Simulation summary

Formula; Symmetry; measured; Functional; Remark; Volume [Å³/atom]
zinc-blende InSb; F-43m; volume 34.12 Å³/atom (diffraction); PBE+D3; -; 35.0
Er-211 (Er211); -; volume 13.53 Å³/atom (diffraction); revPBE+D3; -; 13.4
MnP-type palladium monogermanide; Pnma; volume 15.75 Å³/atom (diffraction); MS2; -; 15.8
GdAg2; I4/mmm; volume 21.84 Å³/atom (diffraction); HSE06+D3; -; 20.7
RhGa₃; P4₂/mnm; RhGa3 (Cmc21): volume 15.56 Å³/atom (diffraction); r2SCAN; -; 17.3
Fe₂Ge₃; P4̄c2; -; revPBE; -; 14.1
ErBiW2O9; Pnma; volume 13.79 Å³/atom (293 K, diffraction); revPBE; -; 14.4
Ag₇PbP₃S₁₂; P2₁/c; volume 21.37 Å³/atom (293 K, diffraction); revPBE+D3; -; 20.3
molybdenum tribromide (MoBr₃); Pmmn; volume 28.70 Å³/atom (298 K, diffraction); B3LYP; it relaxed far from the starting structure; 88.7
cesium triborate (CsB₃O₅); P2₁2₁2₁; volume 13.49 Å³/atom (diffraction); r2SCAN; -; 13.7
LiBO2; P21/c; volume 9.26 Å³/atom (diffraction); PET-OMATPES (a learned potential that was trained on r2SCAN), at its own relaxed structure and not DFT's; -; 9.0
C15 ZrFe₂; -; volume 14.83 Å³/atom (diffraction); revPBE+D3; -; 13.9
pyrite-type manganese diselenide; Pa3̄; volume 22.02 Å³/atom (diffraction); revTPSS; -; 20.9
tetragonal CsAuBr3 perovskite; I4/mmm; -; r2SCAN+D4; -; 34.2
orthorhombic SiS2; Ibam; volume 24.96 Å³/atom (diffraction); LDA; -; 22.8
lanthanum copper oxyselenide (LaCuOSe); P4/nmm; volume 18.19 Å³/atom (diffraction); optB88-vdW; -; 18.3
sulvanite Cu₃VS₄; P4̄3m; volume 19.59 Å³/atom (diffraction); r2SCAN+D3; -; 18.9
BaSrTi2O6; Fm-3m; -; revTPSS; -; 12.4
rock-salt KCl; Fm-3m; volume 31.15 Å³/atom (diffraction); optB88-vdW; -; 30.5
layered perovskite distrontium ruthenate; -; volume 13.55 Å³/atom (100 K, diffraction); r2SCAN; -; 13.7
Pb₇Bi₄Se₁₃; C2/m; volume 28.43 Å³/atom (100 K, diffraction); optB86b-vdW; -; 29.4
GaF3; R-3c; volume 11.77 Å³/atom (293 K, diffraction); MS2; -; 11.7
ZrIrSn; P-62c; ZrIrSn (P-62m): volume 18.88 Å³/atom (diffraction); rev-vdW-DF2; -; 19.1
C15 ZrMo2; Fd-3m; volume 18.20 Å³/atom (diffraction); r2SCAN+D3; -; 18.0